According to r²SCAN, rutile TiO₂ has a theoretical energy band gap of 2.3 eV. As measured, it has a band gap of 3.0 eV (rutile, bulk).
At the vdW-DF-cx level, the ordered Ta₀.₅Nb₀.₅N(112̄0) surface [P6̄m2] (5.8 Å thick layer) shows a theoretical energy band gap of 0.0 eV.
According to HSE06@PBE, ordered In₀.₂₅Ga₀.₇₅Se [Cm] has a theoretical energy band gap of 1.2 eV.
According to r²SCAN, the Ti₂CN(112̄0) surface [R3̄m] (6.0 Å thick layer) has a theoretical energy band gap of 0.0 eV.
At the GGA-PBE level, the ReSi(001) surface [P2₁3] (7.1 Å thick layer) shows a theoretical energy band gap of 0.0 eV. Experiment gives bulk ReSi (FeSi type, P213) a band gap of 0 eV (a metal, no gap).
At the HSE level, the Ge₂Sb₂Te₅(010) surface [Cm] (6.0 Å thick layer) shows a theoretical energy band gap of 1.0 eV. When bulk Ge2Sb2Te5 (hexagonal) is measured, the optical gap is 0.5 eV (indirect, r = 2, approximate, Tauc plot).
At the HSE06@PBE level, the (001) surface plane of niningerite (MgS) (12.9 Å thick layer) shows a theoretical energy band gap of 3.8 eV.
According to vdW-DF, the (100) surface of TaVO4 [Cmmm] (6.6 Å film) has a theoretical energy band gap of 0.0 eV.
According to GGA-PBEsol, Sn₃GeSi₈ [Cm] has a theoretical energy band gap of 0.0 eV.
At the GGA-PBE level, TaV₂NbO₁₀ [Amm2] shows a theoretical energy band gap of 1.5 eV.
According to GGA-PBEsol, the HfNi₄As₂(001) surface [P4₂/mnm] (9.4 Å thick layer) has a theoretical energy band gap of 0.0 eV.
According to HSE06@PBE, BaNCSCl [P2₁/m] has a theoretical energy band gap of 5.2 eV.
At the PW91 level, In2S3 [R-3c] shows a theoretical energy band gap of 0.7 eV. In experiments on In2S3 (beta, tetragonal, I41/amd), the band gap is 2.0 eV (single crystal, optical absorption).
At the HSE06@PBE level, the (11-20) surface of Cd3ZnSe4 [P3m1] (4.2 Å film) shows a theoretical energy band gap of 3.1 eV.
At the HSE06@PBE level, BiSbSeTe₂ [R3m] (remark: doubtful: the gap is so narrow that the bands may be crossed or inverted) shows a theoretical energy band gap of 0.0 eV.
At the GGA-PBEsol level, the CuPt-ordered In₀.₅Ga₀.₅Sb(112̄0) surface [R3m] (4.5 Å thick layer) shows a theoretical energy band gap of 1.0 eV. Experiment gives bulk In0.5Ga0.5Sb (alloy, F-43m) a band gap of 0.34 eV.
At the HSE03 level, rock-salt SnTe [Fm-3m] shows a theoretical energy band gap of 0.3 eV. Experiment gives SnTe (Fm-3m) a band gap of 0.18 eV (rock salt).
At the PBE+D3 level, the Ga₂AlSb₃(010) surface [Imm2] (6.5 Å thick layer) shows a theoretical energy band gap of 0.0 eV.
At the GGA-PBE level, Sc₄AlInN₆ [C2/m] shows a theoretical energy band gap of 1.0 eV.
At the GGA-PBEsol level, Co3Ni3Sn4Te3S [Cm] shows a theoretical energy band gap of 0.0 eV.
At the HSE level, the HgZnSSe(112̄0) surface [P3m1] (8.0 Å thick layer) shows a theoretical energy band gap of 2.2 eV.
At the HSE06@PBE level, the rutile SnO₂(001) surface (4.8 Å thick layer) shows a theoretical energy band gap of 2.0 eV. In experiments on bulk SnO2 (rutile, P42/mnm), the band gap is 3.8 eV (powder, UV-vis-NIR diffuse reflectance).
At the r2SCAN+D3(BJ) level, Zn₂PBr [P3m1] shows a theoretical energy band gap of 0.2 eV.
According to PBEsol+SOC, a free-standing 2D crystal of Zr₃Cl₄F₂ has a theoretical energy band gap of 1.1 eV.